Compound  Space group  Theory  Longitudinal speed of sound [km/s]  Transverse speed of sound [km/s]  Debye temperature [K]  measured
rhombohedral Sb2Te3  R-3m  r2SCAN+D4  2.91  1.73  171  longitudinal speed of sound = 2900 m/s, or 2.9 km/s (bulk reference value), transverse speed of sound = 1.75 km/s (polycrystal, 300 K, resonant ultrasound), Debye temperature = 160 K